Computed values

At the rev-vdW-DF2 level, the (001) surface of cubic zirconium sulfide (ZrS2) (Fd-3m, #227) (d_slab = 12.9 Å) shows a calculated band gap of 0.5 eV. In experiments on bulk ZrS2 (P-3m1), the band gap is 1.78 eV (single crystal, optical absorption).
According to HSE, the (001) surface of Sr2P (Fd-3m) (6.2 Å film) has a calculated band gap of 0.0 eV.
At the LDA level, tetragonal intermetallic Sc2ZrIn (100) (I4/mmm, #139) (d_slab = 8.8 Å) shows a calculated band gap of 0.0 eV.
At the HSE level, the (100) surface of Rh2ZnIn2 (P4/mbm) (9.8 Å film) shows a calculated band gap of 0.0 eV.
At the optB88-vdW level, a sheet of HfZrS2Se2 (C2/m) (3 layers) shows a calculated band gap of 0.7 eV.
According to HSEsol, trigonal intermetallic Fe2Ga3 (0001) (P-3m1, #164) (d_slab = 4.9 Å) has a calculated band gap of 0.0 eV.
According to HSE, a thin (110)-oriented layer of ruthenium platinum phosphide (RuPtP) (slab thickness of about 8 Å) has a calculated band gap of 0.0 eV.
According to AM05, orthorhombic MgLaNO (100) (Pca2_1, #29) (d_slab = 5.7 Å) has a calculated band gap of 2.2 eV.
At the HSE level, tetragonal intermetallic V4Cr5 (100) (I4/mmm, #139) (d_slab = 8.6 Å) shows a calculated band gap of 0.0 eV.
At the HISS level, the (001) surface of orthorhombic indium bromide (InBr2) (Pnna, #52) (d_slab = 10.3 Å) shows a calculated band gap of 4.1 eV.
At the BEEF-vdW level, monoclinic Ni3Sb2As2 (010) (P2_1/c, #14) (d_slab = 6.4 Å) shows a calculated band gap of 0.0 eV.
According to rVV10, a sheet of ZrMo2Se4Te2 (Cm) (2 layers) has a calculated band gap of 0.0 eV.
At the HSE level, the (10-10) surface of trigonal rubidium sodium rhodium chloride (Rb2NaRhCl6) (P-3m1, #164) (d_slab = 12.0 Å) shows a calculated band gap of 3.7 eV.
According to WC, monoclinic Ba2HgO2Br2 (010) (C2/m, #12) (d_slab = 10.6 Å) has a calculated band gap of 3.1 eV.
At the HSEsol level, hexagonal intermetallic Mg3Pt2PdGa3 (10-10) (P-62m, #189) (d_slab = 18.1 Å) shows a calculated band gap of 0.0 eV.
According to PBEsol+DMFT, hexagonal intermetallic Sc2Co3Al (P6_3/mmc, #194) has a calculated band gap of 0.0 eV.